First-principles data

Au6 Hf1 Pd1 in C2/m, ordered C2/m structure with 83% unlike-atom pairs
functional: MACE-MPA-0 (machine-learned potential)
bulk modulus: 147 GPa

ordered Mg0.5Zn0.5O in R-3m
functional: PBEsol+D3(BJ)
remark: doubtful: it includes the strain energy of another functional's geometry
formation energy: -2.14 eV/atom

AlN in F-43m, at 12 GPa
functional: SCAN+rVV10
volume: 9.8 Å³/atom
expt.: AlN (P63mc) at ambient pressure: volume 10.43 Å³/atom (diffraction)

ordered Rb1.5KLi0.5As in R-3m
functional: DFT-PBEsol
remark: doubtful
static dielectric constant: 17.0

C5 S1 Ti6 in C2/m
functional: DFT-HSE06
calculated band gap: 0.00 eV

Al2 N2 Nb1 V3 in P3m1
functional: rSCAN
density of states within about 0.2 eV of the Fermi level: 0.547 states/eV per atom

nitrogen dioxide in P-1
functional: r2SCAN+D3(BJ)
remark: doubtful
hole mass (harmonic mean over directions): 1.392 m_e

C4H12Br2CuN20 in P4nc, at the lattice parameters of C4H12Cl2CuN20
functional: r2SCAN+D3(BJ)-ATM
largest spin moment on one atom: 0.692 μB

Ba1 Ga1 Ir1 Ti1 in F-43m
functional: DFT-HSE06
formation energy: 0.11 eV/atom

ordered Ga0.2Al0.8As in I-4m2, +1% [110] uniaxial strain
functional: GFN1-xTB (tight binding)
energy relative to the unstrained cell: 0.340 meV/atom
uniaxial stress, positive in tension: 0.512 GPa

Au5 Pu1 in P6/mmm
functional: DFT-PBEsol
lattice constant a: 5.494 Å
lattice constant c: 4.612 Å
density: 16.93 g/cm³
mean distance to the nearest neighbour: 2.835 Å

Zr2FePd in P4/mmm, spins parallel
functional: DFT-HSE06
density of states within about 0.4 eV of the Fermi level: 0.609 states/eV per atom
spin polarisation near the Fermi level: -9.81 %
largest spin moment on one atom: 2.303 μB

ordered Zn0.75Hg0.25S0.5Se0.5 in R3m
functional: SevenNet-0 (machine-learned potential)
volume: 23.5 Å³/atom

Ge2 Mo1 Si2 Ti1 in F222
functional: PET-OMat-S (machine-learned potential)
bulk modulus: 159 GPa

Ag1 N4 Na1 Ta2 in P1, at 4 GPa
functional: SCAN
calculated band gap: 1.79 eV

CdHg3Se3Te in Amm2
functional: DFT-PBEsol
shear modulus (Hill average): 14.02 GPa
Young's modulus (Hill average): 38.36 GPa
Poisson's ratio (Hill average): 0.369
longitudinal speed of sound in a polycrystal: 3.014 km/s
transverse speed of sound in a polycrystal: 1.375 km/s
elastic Debye temperature: 148.2 K

Y3Ni2Ag3 in P-62m, -1% biaxial strain in the (0001) plane
functional: PET-OMAD-S (machine-learned potential)
energy relative to the unstrained cell: 1.263 meV/atom
mean in-plane stress, positive in tension: -1.052 GPa

MgVO3 in Cmcm, -3% biaxial strain in the (010) plane
functional: OFR2
largest spin moment on one atom: 0.987 μB
median energy of the optical transitions: 6.936 eV

As1 Pb1 Pd5 in P4/mmm, biaxially strained by -2.4% in the (001) plane
functional: DFT-PBEsol
reflectance at 589 nm: 64.01 %
refractive index at 589 nm: 3.138
extinction coefficient at 589 nm: 4.214
refractive index at 193 nm: 1.500
extinction coefficient at 193 nm: 1.782

La2 Mg1 Mo1 O6 in R-3
functional: LAK
remark: doubtful: it includes the strain energy of another functional's geometry
formation energy: -3.20 eV/atom

Cl6 Ga1 Sb1 in C2
functional: DD-r2SCANH
onset of strong absorption (10 per μm): 5.118 eV
reflectance at 589 nm: 10.77 %
refractive index at 589 nm: 1.977
extinction coefficient at 589 nm: 0.000
refractive index at 193 nm: 1.774
extinction coefficient at 193 nm: 0.815

Co2 I1 Li1 O6 in R3, biaxially strained by +1.5% in the (10-10) plane
functional: DFT-HSE06
remark: doubtful: the k-points may have missed a band edge, or a crossing of bands
calculated band gap: 2.01 eV

Co3Pt4Cu5 in P3m1
functional: SevenNet-0 (machine-learned potential)
formation energy: 0.06 eV/atom

Cu1 Mg4 Pd3 in Cmmm
functional: r2SCAN+D3(BJ)+SOC
calculated band gap: 0.00 eV

Ba2 Co1 Cu2 O2 Se2 in I4/mmm
functional: DFT-PBEsol
density of states within about 0.2 eV of the Fermi level: 0.442 states/eV per atom
spin polarisation near the Fermi level: -57.49 %
largest spin moment on one atom: 1.812 μB

gold(III) chloride in P21/c
functional: HSE06+D3
calculated band gap: 2.60 eV

Cu4 Hf1 Zn1 in F-43m
functional: DFT-PBEsol
bulk modulus: 155 GPa

Ba1 Ga2 Ge1 O6 in R-3
functional: DFT-PBEsol
lowest optical phonon at the zone centre (negative if imaginary): 67.32 cm⁻¹

C7H5Br2NO2 in P-1, +1% [010] uniaxial strain
functional: HSE06+D3(BJ)
calculated smallest direct gap: 3.765 eV
hole mass (harmonic mean over directions): 2.503 m_e

ordered WS0.5SeTe0.5 in P3m1
functional: HSE06+D3
calculated smallest direct gap: 1.291 eV

NiAs-type barium oxide, at 12 GPa
functional: DFT-HSE06
remark: doubtful: two programs disagree under PBEsol
hole mass (harmonic mean over directions): 0.961 m_e

bismuth germanate in I4/mmm, +4.5% strain along the [110] axis, no transverse cell relaxation
functional: r2SCAN+D3(BJ)
median energy of the optical transitions: 6.776 eV
energy relative to the unstrained cell: 20.90 meV/atom
uniaxial stress, positive in tension: 12.32 GPa